C8H5F3N2O (P-1): theory against experiment

Volume
- experiment: 10.94 Å³/atom (295 K, diffraction)
- calculated, r2SCAN+rVV10: 9.84 Å³/atom